Formula; Symmetry; System; measured; Method; Result
Al4 Co3 Ru1; P4/mmm; -; -; DFT (PBEsol); "a-axis lattice constant 2.874 angstrom; cell length c 11.48 angstrom; density 6.752 g cm⁻³; ⟨dNN⟩ 2.477 angstrom; minimum nearest-neighbour distance 2.458 angstrom"
N2 Nb1 Ta1; -; (010)-oriented slab, thickness: approx. 12 Å, indexing: ordered cell; -; DFT (PBE); "a-axis lattice constant 3.204 angstrom; lattice constant b 5.679 angstrom; ⟨dNN⟩ 2.027 angstrom; thickness between the outermost atoms 9.905 angstrom"
GaAlN2; P3m1; -; -; DFT (PBE); "a-axis lattice constant 3.174 angstrom; cell length c 5.146 angstrom"
D03-ordered Fe₃Al; -; In(Al), 1 out of 8; -; DFT (PBEsol); "a-axis lattice constant 5.696 angstrom; avg. dopant–NN distance (8 neighbors) 2.542 angstrom; change in cell volume per atom 1.922 %"
Ag1 Au2; Immm; Ga(Au), dopant: Ga, 25%; -; DFT (PBEsol); "a-axis lattice constant 2.810 angstrom; lattice constant b 4.175 angstrom; avg. dopant–NN distance (12 neighbors) 2.867 angstrom"
O3 Si1 Zn1; C2/m; -; -; DFT (PBEsol); "a-axis lattice constant 16.28 angstrom; lattice constant b 2.872 angstrom; cell length c 5.396 angstrom"
Ge2 S5 Sc2; -; As(S) (next to 6 Ge) in a sheet, dopant: As, 20%; -; DFT (PBEsol); "a-axis lattice constant 3.697 angstrom; thickness between the outermost atoms 12.25 angstrom; avg. dopant–NN distance (6 neighbors) 2.639 angstrom; per-atom area change ΔA/A0 -1.529 %"
B1 MgO; -; -; a = 4.213 Å (bulk), density 3.58 g/cm³ (magnesia); DFT (PBEsol); "a-axis lattice constant 4.210 angstrom; density 3.588 g cm⁻³; ⟨dNN⟩ 2.105 angstrom; minimum nearest-neighbour distance 2.105 angstrom"
In2 N1 Sb1; P4̄m2; As(N), 1 out of 8; -; DFT (PBEsol); "a-axis lattice constant 3.988 angstrom; cell length c 6.161 angstrom; avg. dopant–NN distance (4 neighbors) 2.703 angstrom; change in cell volume per atom 3.598 %"
As1 Ga8 P7; F4̄3m; Si(P) (site 2 of 2), dopant: Si, 14.3%; -; DFT (PBE); "a-axis lattice constant 11.11 angstrom; avg. dopant–NN distance (4 neighbors) 2.395 angstrom; change in cell volume per atom 1.062 %"
C1 Hf3 N2; P2/m; S(N) (site 2 of 3), 1 out of 8; -; r2SCAN meta-GGA; "a-axis lattice constant 5.639 angstrom; lattice constant b 3.264 angstrom; cell length c 7.987 angstrom; avg. dopant–NN distance (6 neighbors) 2.456 angstrom; change in cell volume per atom 3.791 %"
hexagonal-diamond Ge; P6₃/mmc; -; Ge (P63/mmc): a = 3.986, c = 6.577 Å (nanostructure, synchrotron X-ray diffraction); DFT (PBEsol); "a-axis lattice constant 4.006 angstrom; cell length c 6.610 angstrom"